First-principles data

Within PBEsol+U, Ca2GdO3 (space group P-3m1) (remark: not the ground state) is found to have a magnetic moment per atom of 1.20 μB/atom. Within DFT-r2SCAN, ordered CuGaSe₀.₅S₁.₅ (space group C2, monoclinic) is found to have a bulk modulus B0 of 81 GPa. AlBN₂ (space group P4̄m2, tetragonal) ([100], [001] shear strain component = +0.75%) was studied in DFT-HSE06, where its computed band gap equals 4.45 eV. Within DFT-PBEsol, FrNaCuPo₂ (space group I4̄m2, tetragonal) is found to have an atomic volume of 33.0 A^3/atom. Within RPA@r²SCAN, MoIrGe (space group F4̄3m, cubic) is found to have an enthalpy of formation of -0.09 eV per atom. Within DFT-PBEsol, ordered Hf₀.₅Zr₀.₅Ge (space group R3̄m, rhombohedral) is found to have an elastic-constant Debye temperature TD of 295.9 K. MnIn (space group P6/mmm, hexagonal) was studied in HSE12 (remark: without LO-TO splitting), where its highest optical phonon frequency at Γ equals 235 cm-1. Within DFT-r2SCAN, VHf₂MoC₄ (space group Pmmm, orthorhombic) is found to have an enthalpy of formation of -0.59 eV per atom. Within MACE-MPA-0 (machine-learned potential), Ga₂SbBi (space group I4̄2d, tetragonal) is found to have a lowest zone-centre optic mode frequency (negative when imaginary) of 48.99 cm-1. SrPt₃In₂ (space group P6/mmm, hexagonal) was studied in rev-vdW-DF2, where its enthalpy of formation equals -0.60 eV per atom. Experimentally, PbS0.5Se0.5 (alloy, Fm-3m) has a band gap of 0.33 eV (300 K). ordered PbS₀.₅Se₀.₅ (space group R3̄m, rhombohedral) was studied in revPBE0, where its computed minimum direct band gap equals 1.464 eV. pyrite-type platinum pernitride (uniaxially strained by -0.75% along [001]) was studied in DFT-r2SCAN, where its mass density equals 13.31 g/cm³, its average nearest-neighbor distance equals 1.634 Å, its minimum first-shell coordination distance d_min of N equals 1.417 Å, its longest N bond length in the first coordination shell equals 1.417 Å and its strain averaged over the two transverse directions equals 0.087 %. Within DFT-r2SCAN, SiSe2 (space group I-42d) (+3.6% biaxial strain in the (001) plane) is found to have an energy difference ΔE with respect to the unstrained lattice of 4.444 meV per atom and an average in-plane stress (σxx + σyy)/2 (tensile > 0) of 0.785 GPa. Within DFT-HSE06, CuGaGe (space group P4/nmm) is found to have a computed band gap of 0.00 eV. Within LDA+U, CdI2-type vanadium diiodide is found to have a maximum atom-resolved spin moment of 2.724 μB. Co₂NiSi₃P₆ (space group C2, monoclinic) was studied in DFT-r2SCAN, where its minimum first-shell coordination distance d_min of Ni equals 2.183 Å and its longest Ni bond length in the first coordination shell equals 2.184 Å.